Task: estimate the DFT-r2SCAN result for rock salt strontium sulphide [Fm-3m] (+4.5% equibiaxial strain in (111)).
Answer: atomic volume 29.1 Å3/atom
Measurements on unstrained SrS (Fm-3m) find a volume of 27.27 Å³/atom (diffraction).

Q: What does MS2 give for cubic tin monotelluride?
A: The atomic volume is 31.0 Å3/atom.
As measured, SnTe (Fm-3m) has a volume of 31.11 Å³/atom (diffraction).